First-principles data

| Formula | Space group | Case | Functional | Computed direct gap Eg,dir [eV] | experiment |
|---|---|---|---|---|---|
| Ga5PAs4 | R3m | +2% biaxial strain in the (0001) plane, other dimensions held | r2SCAN+D3(BJ) | 0.488 | GaP0.2As0.8 (alloy, F-43m): band gap = 1.67 eV (polycrystal, 1e+17 carriers per cm³, 300 K, direct, electroreflectance) |
| zinc-blende ZnS | F-43m | - | TASK | 3.892 | band gap = 3.7 eV (295 K, optical transmission) |
| Cs2SeBr6 | Fm-3m | +0.5% (001) biaxial strain | GGA-PBEsol | 2.053 | - |
| PbCsFBr2 | P4/mmm | -2.25% strain along [110], no Poisson relaxation | rev-vdW-DF2 | 1.853 | - |
| cubic PbCsBr3 | - | uniaxially strained by +1% along [110] | HSE06@PBE | 1.968 | - |
| Hf3Si3N8 | P-6 | - | HSE03 | 3.277 | - |
| W2S3Se | P3m1 | - | GGA-PBE | 1.446 | - |
| Ge2SSe | Pmn21 | - | GW (G0W0@PBE) | 1.578 | Ge2SSe (alloy, Pnma): smallest direct gap = 1.38 eV (polarised absorption and photoreflectance) |